DFT results

| crystal | space group | system | functional | remark | volume [A^3/atom] | lab value |
|---|---|---|---|---|---|---|
| Cs2CaThSe4 | P2/m, no. 10 | - | PET-MAD-S 1.6+D3(BJ) (machine-learned potential) | - | 33.9 | - |
| W2Al2S3O5 | P1, no. 1 | - | PET-OMAD-S (machine-learned potential) | - | 13.0 | - |
| Na3Cu2AuC6 | C2/m, no. 12 | - | r2SCAN+SOC | - | 17.3 | - |
| ordered Ge0.5Si0.5C | P-6m2, no. 187 | - | rev-vdW-DF2 | - | 15.0 | - |
| NdInOSe2 | P4/nmm, no. 129 | 3 GPa | BEEF-vdW | - | 22.0 | - |
| ScNi2Al | P4/mmm, no. 123 | - | DFT-r2SCAN | - | 13.6 | - |
| ordered In0.5Al0.5N | P3m1, no. 156 | -1.6% axial strain in the [1-100] direction | PET-MAD-S 1.6 (machine-learned potential) | - | 12.8 | - |
| cadmoselite (cadmium(II) selenide) | - | biaxially strained by +2% in the (10-10) plane | mBEEF | - | 29.9 | unstrained CdSe (P63mc): volume 28.05 Å³/atom (diffraction) |
| MgPt4PdSb | P4/mmm | - | MS-B86bl | - | 16.7 | - |
| Cu3SbS4 | P-43m, no. 215 | - | r2SCAN+D4 | - | 19.1 | Cu3SbS4 (I-42m): volume 19.55 Å³/atom (diffraction) |
| SrThI6 | R-3, no. 148 | - | DFT-HSE06 | - | 48.7 | - |
| VWP2 | P-3m1, no. 164 | - | HSEsol | - | 13.2 | - |
| Rb3OI | Pm-3m | - | DFT-r2SCAN | - | 34.7 | - |
| full-Heusler Ba2AuSb | - | biaxially strained by +1.5% in the (001) plane | DFT-PBEsol | - | 34.1 | - |
| HfCu4Zn | F-43m, no. 216 | - | OFR2 | - | 13.2 | - |
| SrCu2O2 | I41/amd, no. 141 | +1% axial strain in the [001] direction | PET-OMAD-S (machine-learned potential) | - | 14.2 | - |
| B20 cobalt monosilicide | P213, no. 198 | +3% axial strain in the [111] direction | vdW-DF2 | - | 11.7 | - |
| SrTl2O2 | R-3m | - | r2SCAN+D3(BJ) | - | 20.7 | - |
| Ta2NbAsN2 | Amm2, no. 38 | - | HSE12s | - | 12.7 | - |
| CuPt-ordered Ga0.5Al0.5As | - | - | PET-MAD-S 1.6 (machine-learned potential) | - | 22.9 | - |
| Na2Ga2S2TeSe | Pm, no. 6 | - | DFT-r2SCAN | - | 27.8 | - |
| Rb2MnPbS4 | I-42m | - | DFT-r2SCAN | not the ground state | 27.5 | - |
| ordered Zn0.25Hg0.75S | Amm2, no. 38 | - | Stillinger-Weber (force field) | - | 23.7 | - |
| WRe2S5Te | P3m1, no. 156 | - | DFT (LDA) | - | 17.9 | - |
| hexagonal PtSn | - | biaxially strained by +1.6% in the (11-20) plane | DFT-HSE06 | - | 20.4 | unstrained PtSn (P63/mmc): volume 19.78 Å³/atom (diffraction) |
| HfZrTiTe3S3 | P1, no. 1 | - | r2SCAN+D3(BJ) | - | 26.2 | - |
| Hf2ZrGa3 | Cmmm, no. 65 | biaxially strained by +0.75% in the (001) plane | DFT-HSE06 | - | 18.6 | - |
| BaRh | P63/mmc, no. 194 | - | DFT-PBEsol | - | 28.6 | - |
| Y6BiO12 | R-3 | -1.6% uniaxial strain along [0001] | DFT-HSE06 | - | 13.7 | - |
| MoSi2-type FeAl2 | - | - | DFT (LDA) | - | 12.2 | - |
| cubic indium mononitride | - | -2.4% axial strain in the [111] direction | GFN1-xTB (tight binding) | - | 17.2 | unstrained InN (P63mc): volume 15.39 Å³/atom (diffraction) |
| SrMg2PtPb | Fmm2, no. 42 | - | PET-MAD-S 1.6 (machine-learned potential) | - | 25.2 | - |